Simulation summary

Ge5C [I-4m2, no. 119] by DFT-LDA (remark: doubtful: it includes the strain energy of another functional's geometry) -> formation enthalpy 0.42 eV/atom
SnPtSe2S2, isolated sheet, in-plane strain: +3%, biaxial by HSE06@PBE -> theoretical Eg (direct) 1.916 eV
Ti2HfMoSi4 [Pmm2] by PET-OMat-S (machine-learned potential) -> average volume per atom 15.6 Å³ per atom
bismuth oxide fluoride (BiOF) [R-3m, no. 166], under biaxial strain of -2.4% in the (0001) plane by DFT (PBEsol) -> unit-cell edge length a 3.871 Å, lattice parameter c 20.73 Å, ρ_calc 9.039 g/cc, ⟨dNN⟩ 2.346 Å, distance from bismuth to the closest atom in its first coordination shell 2.280 Å, longest Bi bond length in the first coordination shell 2.825 Å [experiment: unstrained BiOF (zavaritskite, P4/nmm): density = 9.21 g/cm³ (calculated from X-ray cell)]
Cd2BeS3 [P3m1] by GW (G0W0@PBE) -> theoretical Eg (direct) 2.586 eV
6R-calcium disilicide by SevenNet-l3i5 (machine-learned potential) -> average volume per atom 22.0 Å³ per atom [experiment: CaSi2 (P-3m1): volume = 22.25 Å³/atom (diffraction)]
MnNbO2S2 [Pm, no. 6], at 8 GPa by DFT (PBE) -> net magnetization 0.50 μB/atom
Sr2TiN2Br2 [I4/mmm, no. 139], at 15 GPa by PBE+rVV10L -> average volume per atom 16.8 Å³ per atom
Ag3Al3AuSb [Pmm2, no. 25] by DFT (PBEsol) -> average volume per atom 18.2 Å³ per atom
PdNiSi [P-62m, no. 189] by PET-OMat-S (machine-learned potential) -> average volume per atom 12.7 Å³ per atom
wolframite-type ScNbO4 [P2/c], -2% biaxial strain in the (001) plane by DFT (PBEsol) -> average volume per atom 11.3 Å³ per atom
CaCu5-type LaCu5 [P6/mmm, no. 191] by PET-OMat-S (machine-learned potential) -> average volume per atom 15.9 Å³ per atom
cobalt (Co) [Fm-3m, no. 225], collinear AFM, moments changing sign from one (001) plane to the next by DFT-LDA -> density of electronic states g(E) within roughly 0.4 eV on either side of the Fermi level 2.457 states/eV per atom, maximum local spin moment 0.996 Bohr magnetons [experiment: Co (cubic close-packed (fcc), nanocrystalline, Fm-3m): ordered moment = 1.8 μB (film, 21.6 nm, for Co, 300 K, SQUID magnetometry)]
LaBiSc2O6 [P-3m1, no. 164] by DFT (PBE) -> electron band mass 0.53 mₑ
Rb2WCl6 [Fm-3m], at 2 GPa by DFT (PBE) -> unit-cell edge length a 9.794 Å, ρ_calc 4.012 g/cc, ⟨dNN⟩ 2.617 Å, distance from chlorine to the closest atom in its first coordination shell 2.375 Å, longest Cl bond length in the first coordination shell 2.375 Å, relative change in volume ΔV/V0 -11.47 % [experiment: Rb2WCl6 (Fm-3m) at ambient pressure: a = 9.957 Å (293 K, diffraction)]
MgO [Fm-3m], +1.5% uniaxial strain along [111] by B3LYP -> theoretical band gap Eg 6.51 eV [experiment: unstrained MgO (rock-salt, Fm-3m): band gap = 7.8 eV (approximate)]